- Cr₆Ta₇ (space group R3̄m, rhombohedral), (101̄1) surface, d_slab = 12.6 Å: DFT-PBEsol work function 4.21 eV
- InAg₄Au (space group C2/m, monoclinic), (100) surface, d_slab = 8.7 Å: DFT-PBEsol (remark: doubtful: the k-mesh, or the interpolation on it, may be too coarse) work function 4.36 eV
- Au₂CoLa₅ (space group Pbam, orthorhombic), (010) surface, d_slab = 18.6 Å: r2SCAN+rVV10 work function 2.77 eV
- CoMn (space group Pmma, orthorhombic), (100) surface, d_slab = 5.8 Å: DFT (r2SCAN) (remark: doubtful) work function 4.56 eV
- Eu (space group P6₃/mmc, hexagonal), (101̄1) surface, d_slab = 11.6 Å: PBEsol+U work function 2.70 eV [measured: Eu (bcc, Im-3m): work function = 2.5 eV (photoemission)]
- InFeZr₂ (space group P4/mmm, tetragonal), (110) surface, d_slab = 6.7 Å: PBEsol+SOC work function 4.04 eV
- Ga₂Rh₃V (space group P4/mmm, tetragonal), (110) surface, d_slab = 6.0 Å: hybrid DFT (HSE06) work function 4.60 eV
- Ga₃Ni₂RhZr₃ (space group P6̄2m, hexagonal), (101̄0) surface, d_slab = 17.9 Å: r2SCAN+rVV10 work function 4.07 eV
- BiMnCa₂O₆ (space group C2/m, monoclinic), (010) surface, d_slab = 8.3 Å: DFT (r2SCAN) (remark: not the ground state) work function 4.95 eV
- Y3Ge2Si2 (space group C2/m), (001) surface, 20.0 Å film: r2SCAN+SOC work function 2.94 eV
- Al₄NiIr₂Ru (space group P4mm, tetragonal), (110) surface, d_slab = 10.5 Å: DFT-PBEsol work function 4.98 eV
- GaCoSc₂, (110) slab, ~9 Å thick, outermost Ga replaced by Al: HSEsol work function 3.81 eV
- IrBaAs₂ (space group Cmcm, orthorhombic), (001) surface, d_slab = 6.8 Å: DFT (r2SCAN) work function 3.29 eV
- Co₂Y₃ (space group P3̄m1, trigonal), (0001) surface, d_slab = 11.6 Å: DFT (r2SCAN) work function 2.53 eV
- Pd₄Pt₄Fe (space group I4/mmm, tetragonal), (100) surface, d_slab = 8.2 Å: hybrid DFT (HSE06) work function 4.85 eV
- Al₂Hf₃, (100) slab, ~11 Å thick, outermost Al replaced by In: DFT (r2SCAN) work function 3.91 eV
- ZrRh8Sb2 (space group Immm), (001) surface, 6.1 Å film: hybrid DFT (HSE06) work function 4.80 eV
- GaPtNb₆ (space group I4/mmm, tetragonal), (100) surface, d_slab = 11.9 Å: r2SCAN+SOC work function 4.61 eV
- WTaSi₄ (space group P4/mmm, tetragonal), (110) surface, d_slab = 11.4 Å: DFT-PBEsol work function 4.30 eV
- Pd₂La₂Ca (space group P4/mbm, tetragonal), (100) surface, d_slab = 11.9 Å: HISS work function 2.72 eV
- TiRh8 (space group I4/mmm), (110) surface, 11.4 Å film: N12 work function 4.56 eV
- Sn₂Pd₄MgSr (space group R3̄m, rhombohedral), (112̄0) surface, d_slab = 4.5 Å: hybrid DFT (HSE06) work function 3.74 eV
- Mn3Ni (space group P63/mmc), (0001) surface, 7.8 Å film: DFT-PBEsol work function 5.40 eV
- AlInSc₄, (112̄0) slab, ~7 Å thick, outermost Al replaced by Ge: DFT (r2SCAN) work function 3.70 eV
- Mg5Pt6Al (space group Immm), (001) surface, 6.2 Å film: hybrid DFT (HSE06) work function 4.14 eV
- Ba2Pb (space group Pnma), (001) surface, 15.9 Å film: r2SCAN+rVV10 work function 2.82 eV
- CaMgYZn (space group F-43m), (110) surface, 7.8 Å film: MS1 work function 3.34 eV
- PdIrGe₂ (space group Pmn2₁, orthorhombic), (100) surface, d_slab = 5.4 Å: DFT-PBEsol work function 4.72 eV
- In₂La₆Sb, (101̄0) slab, thickness: approx. 8 Å, indexing: ordered cell, substitution: Ga for outermost In: vdW-DF3-opt2 work function 3.20 eV
- Au₄Fe, (101) slab, thickness ≈ 8 Å, indexed as {551} in the underlying cubic cell, Cu substituted for the outermost Au: DFT (LDA) work function 5.05 eV
- TiZr₂HfN₄ (space group P3m1, trigonal), (112̄0) surface, d_slab = 7.7 Å: rev-vdW-DF2 work function 3.88 eV
- Zn₄Sc₃Si₂ (space group P6̄2m, hexagonal), (101̄0) surface, d_slab = 22.2 Å: SOGGA work function 3.35 eV